Computed values

According to r2SCAN+rVV10, MoTiSnS6 in P3m1 has a D(E) averaged from about 0.2 eV below to about 0.2 eV above E_F of 0.205 states/eV per atom.
At the GGA-PBEsol level, Sc₂AlN₃ in Cm, no. 8 shows a mass density of 3.606 g/cm³, a ⟨d_NN⟩ of 2.015 Å, a lattice constant a of 10.88 Å, a length of lattice vector b of 3.524 Å, a c of 7.637 Å and a lattice parameter β (conventional cell) of 90.69 deg.
At the MACE-MPA-0 (machine-learned potential) level, Mg3CoO4 in Cmmm shows a modulus of rigidity (Hill average) of 84.11 GPa, a Young's modulus (Voigt–Reuss–Hill average) of 211.2 GPa, an isotropic Poisson ratio (VRH) of 0.255, a longitudinal wave velocity of the polycrystalline aggregate of 7.857 km s⁻¹, a polycrystalline shear wave velocity of 4.503 km s⁻¹ and a Debye temperature (elastic) of 696.0 K.
When C26H12F2N2O4 (P21/c) at ambient pressure is measured, the volume is 10.64 Å³/atom (295 K, diffraction). At the rVV10 level, C₂₆H₁₂F₂N₂O₄ in P2₁/c, no. 14 (under 0.5 GPa) (remark: doubtful: the cell isn't fully relaxed) shows a cell volume per atom of 9.7 Å³/atom.
According to mBEEF, KInSe2 in R-3m has an effective mass of electrons of 0.19 m0.
According to GGA-PBEsol, Sr₃Al₃Si₂SbO₁₄ in P321, no. 150 (remark: without LO-TO splitting) has a highest optical phonon frequency at Γ of 977 cm^-1.
According to GGA-PBEsol, Pb7S6Se in R-3 has a theoretical energy band gap of 0.20 eV.
According to HSE, BaCa2GaO4F in I4/mcm (on the lattice of BaSr2GaO4F) has a theoretical energy band gap of 5.10 eV.